DFT results

Formula & Symmetry & System & Method & Remark & Result & lab value \\
\hline
BiK₂SbO₆ & R3, No. 146 & -1.5% biaxial strain in the (10-10) plane & PBE & - & c-axis length 18.28 angstrom; D_calc 5.023 g/cm^3; avg. NN distance r_NN 2.161 angstrom; shortest Bi nearest-neighbour distance 2.135 angstrom; longest center-to-vertex distance in the Bi coordination polyhedron 2.171 angstrom; out-of-plane strain normal to (10-10) 1.027 % & - \\
TiZrSr₂O₆ & I4/m, No. 87 & -2.25% uniaxial strain along [110] & r²SCAN & - & c-axis length 8.164 angstrom; D_calc 5.330 g/cm^3; avg. NN distance r_NN 2.096 angstrom; shortest Ti nearest-neighbour distance 1.926 angstrom; longest center-to-vertex distance in the Ti coordination polyhedron 1.987 angstrom; avg. transverse strain ε_T 0.474 % & - \\
VNb₄C₂N₃ & P-6m2, No. 187 & -0.75% uniaxial strain along [11-20] & PBEsol & - & c-axis length 14.01 angstrom; D_calc 7.788 g/cm^3; avg. NN distance r_NN 2.176 angstrom; shortest C nearest-neighbour distance 2.129 angstrom; longest center-to-vertex distance in the C coordination polyhedron 2.203 angstrom; avg. transverse strain ε_T 0.179 % & - \\
In3GaAs2Sb2 & R3m & +1% uniaxial strain along [11-20] & PBE & - & c-axis length 43.69 angstrom; D_calc 5.309 g/cm^3; avg. NN distance r_NN 2.690 angstrom; shortest Ga nearest-neighbour distance 2.687 angstrom; longest center-to-vertex distance in the Ga coordination polyhedron 2.728 angstrom; avg. transverse strain ε_T -0.273 % & - \\
tetragonal RuTa & - & +1.2% uniaxial strain along [100] & PBE & - & c-axis length 3.404 angstrom; D_calc 14.59 g/cm^3; avg. NN distance r_NN 2.759 angstrom; shortest Ru nearest-neighbour distance 2.759 angstrom; longest center-to-vertex distance in the Ru coordination polyhedron 3.404 angstrom; avg. transverse strain ε_T -0.425 % & unstrained RuTa (L1_0, P4/mmm): density = 14.83 g/cm³; unstrained RuTa (P4/mmm): a = 3.02, c = 3.37 Å (diffraction) \\
Sn₂AgMg₂ & I4₁/amd, No. 141 & +1.5% biaxial strain in the (100) plane & PBEsol & - & c-axis length 21.27 angstrom; D_calc 5.585 g/cm^3; avg. NN distance r_NN 2.817 angstrom; shortest Ag nearest-neighbour distance 2.769 angstrom; longest center-to-vertex distance in the Ag coordination polyhedron 2.881 angstrom; out-of-plane strain normal to (100) -1.444 % & - \\
Fe₂BaS₄ & P6₃22, No. 182 & -1% uniaxial strain along [11-20] & PBEsol & - & c-axis length 11.02 angstrom; D_calc 3.659 g/cm^3; avg. NN distance r_NN 2.320 angstrom; shortest Ba nearest-neighbour distance 3.305 angstrom; longest center-to-vertex distance in the Ba coordination polyhedron 3.470 angstrom; avg. transverse strain ε_T 0.299 % & - \\
Pb2MoWO8 & I-4 & -3% uniaxial strain along [110] & PBEsol & - & c-axis length 12.07 angstrom; D_calc 7.783 g/cm^3; avg. NN distance r_NN 1.915 angstrom; shortest Pb nearest-neighbour distance 2.544 angstrom; longest center-to-vertex distance in the Pb coordination polyhedron 2.642 angstrom; avg. transverse strain ε_T 1.058 % & unstrained PbMo0.5W0.5O4 (alloy, tungstenian wulfenite (chillagite), I41/a): density = 7.5 g/cm³ (single crystal, natural mineral, specific gravity, W:Mo about 1:1) \\
In2SeS & Pmn21 & - & PBE & doubtful & c-axis length 4.968 angstrom & - \\
Ni₂Pt₃Fe₅ & P4/mmm, No. 123 & -0.75% uniaxial strain along [100] & PBEsol & - & c-axis length 18.15 angstrom; D_calc 13.08 g/cm^3; avg. NN distance r_NN 2.541 angstrom; shortest Ni nearest-neighbour distance 2.493 angstrom; longest center-to-vertex distance in the Ni coordination polyhedron 2.631 angstrom; avg. transverse strain ε_T 0.194 % & - \\
Hf3ZrO8 & I-42m & -1.5% biaxial strain in the (100) plane & PBE & - & c-axis length 10.35 angstrom; D_calc 9.398 g/cm^3; avg. NN distance r_NN 2.074 angstrom; shortest Zr nearest-neighbour distance 2.074 angstrom; longest center-to-vertex distance in the Zr coordination polyhedron 2.074 angstrom; out-of-plane strain normal to (100) 0.581 % & - \\
CdI2-type NiTe₂ & - & +0.75% biaxial strain in the (10-10) plane & PBE+D3(BJ) & - & c-axis length 5.159 angstrom; D_calc 7.910 g/cm^3; avg. NN distance r_NN 2.576 angstrom; shortest Te nearest-neighbour distance 2.576 angstrom; longest center-to-vertex distance in the Te coordination polyhedron 2.581 angstrom; out-of-plane strain normal to (10-10) -0.548 % & unstrained NiTe2 (CdI2 type, P-3m1): c = 5.261 Å (X-ray powder diffraction); unstrained NiTe2 (melonite, P-3m1): density = 7.72 g/cm³ \\
HfZrN2 & P-6m2 & +1.5% biaxial strain in the (10-10) plane & PBEsol & - & c-axis length 5.494 angstrom; D_calc 10.46 g/cm^3; avg. NN distance r_NN 2.252 angstrom; shortest Hf nearest-neighbour distance 2.245 angstrom; longest center-to-vertex distance in the Hf coordination polyhedron 2.276 angstrom; out-of-plane strain normal to (10-10) -0.818 % & - \\
Ti₂AlCuO₆ & R3, No. 146 & -3% uniaxial strain along [1-100] & PBE & - & c-axis length 13.72 angstrom; D_calc 4.710 g/cm^3; avg. NN distance r_NN 1.895 angstrom; shortest Al nearest-neighbour distance 1.890 angstrom; longest center-to-vertex distance in the Al coordination polyhedron 2.013 angstrom; avg. transverse strain ε_T 1.040 % & - \\
Mo₃WTaP₅ & P3m1, No. 156 & -2.4% biaxial strain in the (10-10) plane & PBEsol & - & c-axis length 15.67 angstrom; D_calc 9.546 g/cm^3; avg. NN distance r_NN 2.419 angstrom; shortest W nearest-neighbour distance 2.417 angstrom; longest center-to-vertex distance in the W coordination polyhedron 2.439 angstrom; out-of-plane strain normal to (10-10) 2.228 % & - \\
CrNbN₂ & P4/mmm, No. 123 & -1.5% uniaxial strain along [100] & PBEsol & - & c-axis length 4.231 angstrom; D_calc 7.485 g/cm^3; avg. NN distance r_NN 2.116 angstrom; shortest Nb nearest-neighbour distance 2.116 angstrom; longest center-to-vertex distance in the Nb coordination polyhedron 2.129 angstrom; avg. transverse strain ε_T 0.399 % & - \\
In₂ZnCoLi₄ & R3m, No. 160 & -1.6% biaxial strain in the (10-10) plane & PBEsol & - & c-axis length 21.40 angstrom; D_calc 5.332 g/cm^3; avg. NN distance r_NN 2.606 angstrom; shortest In nearest-neighbour distance 2.570 angstrom; longest center-to-vertex distance in the In coordination polyhedron 3.234 angstrom; out-of-plane strain normal to (10-10) 0.987 % & - \\
InLa₃ & P6₃/mmc, No. 194 & -1.2% biaxial strain in the (10-10) plane & PBEsol & - & c-axis length 5.492 angstrom; D_calc 7.256 g/cm^3; avg. NN distance r_NN 3.293 angstrom; shortest La nearest-neighbour distance 3.251 angstrom; longest center-to-vertex distance in the La coordination polyhedron 3.854 angstrom; out-of-plane strain normal to (10-10) 1.119 % & - \\
TaSi₅C₅Sn & P3, No. 143 & -1.5% uniaxial strain along [11-20] & PBE & - & c-axis length 5.101 angstrom; D_calc 5.600 g/cm^3; avg. NN distance r_NN 1.991 angstrom; shortest Ta nearest-neighbour distance 2.496 angstrom; longest center-to-vertex distance in the Ta coordination polyhedron 2.586 angstrom; avg. transverse strain ε_T 0.459 % & - \\
Ga8N5As3 & P3m1 & - & rev-vdW-DF2 & doubtful & c-axis length 32.20 angstrom & - \\
CuO & P4₂/mmc, No. 131 & +3% biaxial strain in the (100) plane & PBEsol & - & c-axis length 5.279 angstrom; D_calc 5.935 g/cm^3; avg. NN distance r_NN 1.953 angstrom; shortest O nearest-neighbour distance 1.942 angstrom; longest center-to-vertex distance in the O coordination polyhedron 1.984 angstrom; out-of-plane strain normal to (100) -3.011 % & unstrained CuO (C2/c): density = 6.48 g/cm³ \\
pre-perovskite TiPbO₃ & - & +1% biaxial strain in the (110) plane & PBEsol & - & c-axis length 3.810 angstrom; D_calc 6.863 g/cm^3; avg. NN distance r_NN 1.919 angstrom; shortest Pb nearest-neighbour distance 2.234 angstrom; longest center-to-vertex distance in the Pb coordination polyhedron 2.583 angstrom; out-of-plane strain normal to (110) -0.660 % & unstrained TiPbO3 (P4mm): density = 7.9 g/cm³ (single crystal); unstrained TiPbO3 (I4/m): a = 12.385, c = 3.82 Å (293 K, diffraction) \\
SiO2 & P6222 & +3% biaxial strain in the (10-10) plane & PBEsol & - & c-axis length 5.733 angstrom; D_calc 2.336 g/cm^3; avg. NN distance r_NN 1.628 angstrom; shortest O nearest-neighbour distance 1.625 angstrom; longest center-to-vertex distance in the O coordination polyhedron 1.637 angstrom; out-of-plane strain normal to (10-10) -3.134 % & unstrained SiO2 (β-quartz, P6222): a = 5.01, c = 5.446 Å, density = 2.53 g/cm³ (high-temperature form) \\
AlB₃N₄ & C2/m, No. 12 & -0.5% biaxial strain in the (001) plane & rVV10 & doubtful: the cell may not be fully relaxed & c-axis length 6.763 angstrom; D_calc 2.592 g/cm^3; out-of-plane strain normal to (001) 0.218 % & - \\